DFT results

Compound & Space group & Case & Theory & Result & lab value \\
\hline
gamma-GaSe & R3m & +3% biaxial strain in the (0001) plane & rVV10 & cell volume per atom 26.6 Å³ per atom & unstrained GaSe (P63/mmc): volume = 24.24 Å³/atom (diffraction) \\
IrCo$_{2}$RuSi$_{4}$ & #6 & - & PBE & mean density of states in a window of roughly ±0.2 eV centred on E$_{F}$ 0.370 states/eV per atom & - \\
WTiSe2Te2 & P-6m2 & - & rev-vdW-DF2 & mean density of states in a window of roughly ±0.2 eV centred on E$_{F}$ 0.458 states/eV per atom & - \\
rhombohedral Ba$_{2}$BiTaO$_{6}$ & - & +1% (0001) biaxial strain & PET-MAD-S 1.6 (machine-learned potential) & cell volume per atom 15.9 Å³ per atom & - \\